{"formula": "Cu3AlS4", "sg": "I-42m", "xc": "r²SCAN", "cell volume per atom [Å³ per atom]": 18}
{"formula": "Mn3Al10", "sg": "P63/mmc", "xc": "r²SCAN", "cell volume per atom [Å³ per atom]": 15}
{"formula": "ZnIn2SiN4", "sg": "I-42m", "xc": "r²SCAN", "cell volume per atom [Å³ per atom]": 13}
{"formula": "EuScGe", "sg": "I4/mmm", "xc": "r²SCAN", "cell volume per atom [Å³ per atom]": 26}
{"formula": "Zn3MnS4", "sg": "I-42m", "xc": "r2SCAN+rVV10", "cell volume per atom [Å³ per atom]": 20}
{"formula": "EuCu3Fe4O12", "sg": "Im-3", "experimental value": "volume 9.87 Å³/atom (300 K, diffraction)", "xc": "r²SCAN", "cell volume per atom [Å³ per atom]": 10}
{"formula": "Bi3Te2S", "sg": "P-3m1", "xc": "rev-vdW-DF2", "cell volume per atom [Å³ per atom]": 32}
{"formula": "Ga4As3N", "sg": "P-43m", "xc": "r²SCAN", "cell volume per atom [Å³ per atom]": 19}
{"formula": "211 MAX phase Hf2AlC", "xc": "r²SCAN", "cell volume per atom [Å³ per atom]": 17}
{"formula": "Ti6Ga2N", "sg": "P-3m1", "xc": "r²SCAN", "cell volume per atom [Å³ per atom]": 15}
{"formula": "Al4As3P", "sg": "P-43m", "xc": "r2SCAN+rVV10", "cell volume per atom [Å³ per atom]": 22}
{"formula": "cobalt hydroxide", "sg": "C2/m", "xc": "r2SCAN+U+rVV10", "cell volume per atom [Å³ per atom]": 8}
{"formula": "Ga2GeTe", "sg": "I-42d", "xc": "PBEsol", "cell volume per atom [Å³ per atom]": 26}
{"formula": "CoGa2Al6", "sg": "P-62m", "xc": "r²SCAN", "cell volume per atom [Å³ per atom]": 16}
{"formula": "RbCr3O8", "sg": "C2/m", "xc": "HSE06", "cell volume per atom [Å³ per atom]": 16}
{"formula": "CsC2NS2O4F6", "sg": "C2/c", "experimental value": "volume 16.60 Å³/atom (diffraction)", "xc": "HSE06+D3", "cell volume per atom [Å³ per atom]": 17}